Simulation summary

Formula; Symmetry; System; Theory; Result; experiment
SiGe; P3m1; at 1 GPa; GLLB-SC; electron effective mass 0.27 electron masses; -
cubic BaZrO3; Pm-3m; -; PBEsol; "Poisson's ratio (Hill average) 0.247; longitudinal speed of sound in a polycrystal 6.875 km/s; transverse speed of sound in a polycrystal 3.983 km/s; elastic Debye temperature 537.0 K"; Poisson's ratio = 0.237 (polycrystal, 96% dense, 298 K), Debye temperature = 544 K (from elastic constants, ultrasonic pulse echo)
NbWMoS6; -; ultrathin sheet; optB86b-vdW; density of states within about 0.2 eV of the Fermi level 0.365 states/eV per atom; -
NaAuO; Cmme; -; PBEsol; "density 7.080 g/cm³; mean distance to the nearest neighbour 2.059 Å; lattice constant a 6.878 Å; lattice constant b 7.521 Å; lattice constant c 4.280 Å; mean distance from the Na site to its 2 nearest neighbours 2.199 Å"; -
VB2; P63/mmc; -; PBEsol; "density of states within about 0.4 eV of the Fermi level 0.217 states/eV per atom; shear modulus (Hill average) 243.2 GPa; Young's modulus (Hill average) 564.7 GPa; elastic constant C11 578.0 GPa; elastic constant C12 111.8 GPa; elastic constant C13 123.4 GPa"; VB2 (P6/mmm): Young's modulus = 510 GPa
rocksalt PbSe; -; -; PBE; bulk modulus 47 GPa; bulk modulus = 54 GPa (cubic, from elastic constants)
NbWS2Se2; Cm; -; PBE+D3(BJ); density of states within about 0.2 eV of the Fermi level 0.497 states/eV per atom; -
In4Se3S; Pm; -; PBE+D3(BJ); "lattice constant a 6.916 Å; lattice constant b 3.996 Å; lattice constant c 8.544 Å; density 5.317 g/cm³; mean distance to the nearest neighbour 2.613 Å; β of the conventional cell 105.6 °"; -